We ran DFT (LDA) on La4Zn2In (space group R-3m) and found that its formation energy is -0.24 eV atom⁻¹. We ran DFT-r2SCAN on monoclinic Mg2Zn2S2TeSe (space group Pm) and found that its V/N is 24.2 Å³ per atom. We ran DFT-PBEsol on CsTaF6 (space group R-3) (remark: doubtful) and found that its length of lattice vector c is 17.32 Å. When tetragonal CdAl2O4 (cadmium aluminate) (space group P-42m) is calculated with DFT-r2SCAN, the V/N is 13.1 Å³ per atom. When tetragonal LaOs2Hg2C (space group P4/mmm) is calculated with DFT-HSE06, the bulk modulus K is 172 GPa. When hexagonal LaZnGa (space group P63/mmc) is calculated with HISS, the density of states within about 0.2 eV of the Fermi energy is 0.307 states/eV per atom. We ran PBEsol+D3(BJ)-ATM on orthorhombic CIN (space group Pmmn) and found that its formation energy is 0.42 eV atom⁻¹. As measured, CIN (R3m) has a formation enthalpy of 166.2 kJ/mol (298 K). We ran rev-vdW-DF2 on trigonal MnPdPtO6 (space group P-31c) (spins antiparallel between neighbouring (0001) planes) and found that its net spin moment is 0.00 Bohr magnetons per atom. When trigonal Yb2H3Br (space group P-3m1) is calculated with SevenNet-0 (machine-learned potential), the G_VRH is 27.01 GPa, the Hill-averaged Young's modulus is 65.45 GPa, the elastic stiffness constant C11 is 67.31 GPa, the elastic stiffness constant C12 is 22.92 GPa, the elastic stiffness constant C13 is 16.05 GPa and the elastic stiffness constant C33 is 97.94 GPa. We ran DFT-r2SCAN on orthorhombic Li6TaBiO8 (space group Fmm2) (remark: doubtful) and found that its harmonic mean of the directional hole effective masses is 2.641 mₑ. We ran PBEsol+DMFT on orthorhombic TaCo2B4 (space group Immm) and found that its largest long-lived d-shell local moment in the paramagnetic state is 0.083 μB, its maximum instantaneous local moment of a d shell is 1.416 μB and its mass enhancement m*/m is 1.229. When monoclinic WNi2 (space group C2/m) is calculated with PET-OMat-S (machine-learned potential), the formation energy is 0.01 eV atom⁻¹. We ran DFT-r2SCAN on MnRuZnGa (space group F-43m) (spins parallel) and found that its net spin moment is 0.86 Bohr magnetons per atom. When an isolated sheet of SnS2 (tin disulfide) (-1.2% equibiaxial in-plane strain) is calculated with PET-OMAD-S (machine-learned potential), the lowest q = 0 optical phonon frequency ν_opt (minus sign if imaginary) is 192.9 cm⁻¹. We ran DFT-PBEsol on orthorhombic HfNiGe (space group Pnma) and found that its calculated energy band gap is 0.00 eV. When tetragonal Tl2SeCl4Br2 (space group I4/mmm) (biaxial ε∥ = -3%, (001) plane) is calculated with DFT-r2SCAN, the CBM effective mass is 0.51 mₑ. We ran r2SCAN+D3(BJ) on rhombohedral Sb3InTe6 (space group R3m) and found that its V/N is 32.3 Å³ per atom. We ran PET-OMat-S (machine-learned potential) on monoclinic GeTi3O8 (space group P2/m) and found that its V/N is 10.5 Å³ per atom. We ran PBEsol+D3(BJ) on an isolated sheet of SnZnSe2 (+1.2% equibiaxial in-plane strain) and found that its calculated minimum direct band gap is 1.401 eV. We ran DFT-r2SCAN on rhombohedral Be2Zn3S5 (space group R3m) and found that its CBM effective mass is 0.42 mₑ. We ran B3LYP on chalcopyrite cadmium tin phosphide (space group I-42d) (strained +3.6% in shear between [110] and [001]) and found that its calculated energy band gap is 1.32 eV. When CdSnP2 (chalcopyrite, I-42d) is measured, the band gap is 1.16 eV (300 K, direct, undoped). When CsCl-type cesium bromide is calculated with DFT-HSE06, the calculated minimum direct band gap is 5.518 eV. When CsBr (Pm-3m) is measured, the band gap is 7.3 eV (CsCl type, mostly low-temperature values). When trigonal Fe3Co3Ni4 (space group P3m1) is calculated with DFT (LDA), the net spin moment is 1.28 Bohr magnetons per atom. Experiment gives Fe3Co3Ni4 (alloy, Fm-3m) a saturation moment per atom of 1.459 μB (saturation magnetisation from 60-300 K extrapolated to 0 K). When Mo3Rh4Ir (space group Cmm2) is calculated with OFR2, the formation energy is -0.14 eV atom⁻¹.